Simulation summary

r2SCAN meta-GGA gives Ti₄PtAl₅ (P4/mmm) an E_f of -0.57 eV per atom.
MS-B86bl gives TiMo₂Al₂ (P4/mbm) an atomic volume of 15.6 Å³ per atom.
HISS predicts that V₄ZnAlC₂ (P-6m2) (+3% uniaxial deformation along [1-100]) has a calculated band-gap energy of 0.00 eV.
DFT (PBEsol) gives LaAg4Al3 (R-3m) (on the lattice of LaPd4Al3) a mean density of states in a window of roughly ±0.2 eV centred on EF of 0.372 states/eV per atom.
r2SCAN+D3(BJ) gives HfTiS₃Se (Cm) (remark: doubtful) a CBM effective mass of 0.56 m_e.
DFT (PBEsol) gives Sc₂TiIn (P4/mmm) a calculated band-gap energy of 0.00 eV.
PBEsol+DMFT gives MnPd8 (I4/mmm) (-1% biaxial strain in the (110) plane) a largest lasting magnetic moment of any d shell in the paramagnetic regime of 4.168 Bohr magnetons and a largest instantaneous d-shell magnetic moment of 4.239 Bohr magnetons.
SOGGA gives MgGaAlS₃Se (Cc) an E_f of -0.91 eV per atom.
HSE06 hybrid DFT predicts that Pd₈TeS (P-4) (+1.5% shear deformation between [110] and [001]) has a mean density of states in a window of roughly ±0.2 eV centred on EF of 0.339 states/eV per atom, a strain energy Es of 0.448 meV atom⁻¹ and a shear stress component of 0.597 GPa.
DFT (PBEsol) predicts that Lu₂IrCo (P4/mmm) (external pressure of 5 GPa) has a 589 nm reflectivity of 49.16 %, an optical constant n at 589 nm of 2.394, a k at 589 nm of 2.705, an optical constant n at 193 nm of 1.860 and a k at 193 nm of 2.385.
PBEsol+SOC predicts that NpNi2Pb2 (I4/mmm) has a mean density of states in a window of roughly ±0.4 eV centred on EF of 1.784 states/eV per atom, a max. atomic spin moment ms of 3.586 Bohr magnetons and a maximum magnitude of the site-projected orbital moment of 3.934 Bohr magnetons.
r2SCAN meta-GGA predicts that Mn3FeCo2Ni6 (Pmm2) (on the lattice of Mn3FePt2Ni6) has a mean density of states in a window of roughly ±0.4 eV centred on EF of 0.577 states/eV per atom, a spin polarization near EF of -48.63 % and a max. atomic spin moment ms of 3.771 Bohr magnetons.
r2SCAN meta-GGA gives Y4PdAu2Zn (R-3m) a unit-cell parameter a of 5.034 angstrom, a lattice constant c of 24.65 angstrom, a ρ of 8.483 g/cm^3, an average nearest-neighbor distance ⟨dNN⟩ of 3.039 angstrom, a minimum first-shell coordination distance d_min of Pd of 3.012 angstrom and a maximum first-shell Pd–neighbour separation r_max of 3.066 angstrom.
MACE-MPA-0 (machine-learned potential) predicts that YRhZn4 (F-43m) has an E_f of -0.47 eV per atom.
GAM predicts that AgNiI₄ (C2) (+3% shear deformation between [010] and [100]) has a magnetization M of 0.00 Bohr magnetons per atom.
DFT (PBEsol) gives Lu₂ZnSi (P4/mmm) an atomic volume of 19.5 Å³ per atom.
r2SCAN meta-GGA gives Sc₆In₂CN (P4/mmm) an E_f of -1.08 eV per atom.
LAK predicts that BaNbSb₂O₈ (P-3m1) (remark: doubtful: it includes the strain energy of another functional's geometry) has an E_f of -2.04 eV per atom.
r2SCAN meta-GGA gives GaAlBSb3 (Cm) an atomic volume of 25.1 Å³ per atom.
r2SCAN meta-GGA gives Hf₃RhCo₂Al₃ (P-62m) a mean density of states in a window of roughly ±0.2 eV centred on EF of 0.581 states/eV per atom, a G_VRH of 59.25 GPa, an E_Hill of 158.6 GPa, an elastic stiffness constant C11 of 243.7 GPa, an elastic stiffness constant C12 of 104.2 GPa and an elastic stiffness constant C13 of 150.4 GPa.
r2SCAN meta-GGA gives Tl₂S₅ (C2/m) a mean radius of the first coordination shell around the sulfur site of 2.315 angstrom.
Measurements on Cu2CdSiS4 (Pmn21) find a volume of 19.24 Å³/atom (diffraction). PET-OMat-S (machine-learned potential) gives Cu₂CdSiS₄ (Ama2) an atomic volume of 20.5 Å³ per atom.
PET-MAD-S 1.6 (machine-learned potential) predicts that MgTaAu₆ (P4/mmm) ((100) biaxial strain, ε = +1.2%) has a strain energy Es of 1.041 meV atom⁻¹ and a mean in-plane stress (negative in compression) of 0.754 GPa.
mBEEF predicts that Pd₂PtC₂ (C2) (lattice parameters set to Pd₂PtB₂ values) has a mean density of states in a window of roughly ±0.2 eV centred on EF of 0.384 states/eV per atom.
BEEF-vdW predicts that Ni3CuO (Pm-3m) has a mean density of states in a window of roughly ±0.2 eV centred on EF of 0.965 states/eV per atom, a G_VRH of 41.12 GPa, an E_Hill of 113.3 GPa, an elastic stiffness constant C11 of 258.5 GPa, an elastic stiffness constant C12 of 102.3 GPa and an elastic stiffness constant C44 of 25.95 GPa.
r2SCAN meta-GGA predicts that YCoF₆ (R-3) (lattice parameters set to InCoF₆ values) (remark: doubtful: the average over energy may be far from the value at the Fermi level itself, and can even change the other way) has a mean density of states in a window of roughly ±0.2 eV centred on EF of 0.672 states/eV per atom.
Measurements on PbO (P4/nmm) find a volume of 19.68 Å³/atom (77 K, diffraction). optPBE-vdW gives PbO (Pm-3m) an atomic volume of 16.7 Å³ per atom.
DFT (PBEsol) gives PbHgSTe (R3m) (external pressure of 0.5 GPa) a calculated band-gap energy of 0.00 eV.
HSE06 hybrid DFT predicts that Hf₃Zr₂TaN₆ (P3m1) has an atomic volume of 11.5 Å³ per atom.
DFT (PBEsol) predicts that Zr2NbMo3 (R-3m) has a lowest optical phonon frequency at Γ (imaginary shown as negative) of 158.0 cm^-1.
EAM (force field) gives Ni₃Ag (Pm-3m) a lowest optical phonon frequency at Γ (imaginary shown as negative) of 127.0 cm^-1.
SevenNet-l3i5 (machine-learned potential) gives TiNb₆ (I4/mmm) an E_f of 0.00 eV per atom.